rock-salt lead(II) sulfide, Ir at the Pb position, 6.25% Ir-doped by HSE06 (remark: doubtful) → net spin moment of the cell 1 μB, largest spin moment on one atom 0.329 μB
PbAg2GeS4 (space group Ama2, orthorhombic) by HSE06 → theoretical widest gap near the Fermi level 2.303 eV, theoretical gap between filled and empty levels 2.303 eV; vs measured: band gap = 1.82 eV (absorption onset)